DFT results

rosiaite-type MnSb2O6 was studied in r2SCAN+U, where its cell volume per atom equals 12 Å^3/atom. In the lab, it shows a volume of 12.16 Å³/atom (298 K, diffraction). Within r2SCAN+rVV10, BiHgAs in Aem2, No. 39 is found to have a cell volume per atom of 27 Å^3/atom. Cs2GeTe3 in Cmc21, No. 36 was studied in r2SCAN+rVV10, where its cell volume per atom equals 51 Å^3/atom. BiSb7Te12 in C2/m was studied in HSE06+D3, where its cell volume per atom equals 31 Å^3/atom. Co3Sr4O10 in P21/c, No. 14 was studied in r2SCAN, where its cell volume per atom equals 12 Å^3/atom. Within r2SCAN+U, W5Li7O16 in P1, No. 1 is found to have a cell volume per atom of 10 Å^3/atom. Within r2SCAN, AlMo6Ge in P-4m2, No. 115 is found to have a cell volume per atom of 15 Å^3/atom. Within r2SCAN, Cu2Rh in P-3m1, No. 164 is found to have a cell volume per atom of 12 Å^3/atom. Within r2SCAN, Ta3Zn2N in P4132 is found to have a cell volume per atom of 14 Å^3/atom. La2AlCrO6 in P21/c was studied in r2SCAN, where its cell volume per atom equals 11 Å^3/atom. Ba2HfTiO6 in P4mm was studied in HSE06, where its cell volume per atom equals 14 Å^3/atom. Ir2HfLu in P4/mmm, No. 123 was studied in r2SCAN, where its cell volume per atom equals 18 Å^3/atom. β-Mn-type Re2Mo3C was studied in r2SCAN, where its cell volume per atom equals 14 Å^3/atom. Within r2SCAN+rVV10, Cd4LiTeSe3 in R3m, No. 160 (without spin polarization) is found to have a cell volume per atom of 28 Å^3/atom. BaIrAs in P213 was studied in r2SCAN+rVV10, where its cell volume per atom equals 25 Å^3/atom. Within r2SCAN, YMgAl in P-62m is found to have a cell volume per atom of 24 Å^3/atom.